Fe5Co4Ni (space group R-3m) by EAM (force field) (remark: without LO-TO splitting) => highest zone-center phonon 286 cm-1
TiSnS4 (space group P-3m1), +0.8% biaxial strain in the (0001) plane by PBE+D3(BJ) (remark: without LO-TO splitting) => highest zone-center phonon 367 cm-1
PbHfN2 (space group P3m1) by PBE+D3(BJ) (remark: without LO-TO splitting) => highest zone-center phonon 715 cm-1
YSbO4 (space group No. 141) by PBEsol (remark: without LO-TO splitting) => highest zone-center phonon 806 cm-1
Al3BN4 (space group No. 215) by PBE (remark: without LO-TO splitting) => highest zone-center phonon 752 cm-1
MgGeO3 (space group No. 12) by rigid-ion Morse (force field) (remark: without LO-TO splitting) => highest zone-center phonon 886 cm-1 [expt.: MgGeO3 (R-3): highest zone-centre phonon 722 cm⁻¹ (powder, Raman and infrared spectroscopy)]
Ta5TiC6 (space group No. 12) by PET-MAD-S 1.6 (machine-learned potential) (remark: without LO-TO splitting) => highest zone-center phonon 650 cm-1
B11 TiAg (space group No. 129), uniaxial [100] strain of -1.5% by EAM (force field) (remark: without LO-TO splitting) => highest zone-center phonon 257 cm-1